DFT results

With a Pourbaix diagram (r2SCAN, with tabulated energies of ions and oxides), we obtain for YZrRu$_{2}$ (space group #123) (pH: 0) a driving force to decompose in water at pH 0 and 0.3 V of 3.32 eV per atom, a share of its atoms other than O and H that dissolve or leave as gas at pH 0 and 0.3 V of 25 % and a volume of the solids with oxygen that it turns into at pH 0 and 0.3 V, over its own of 0.5.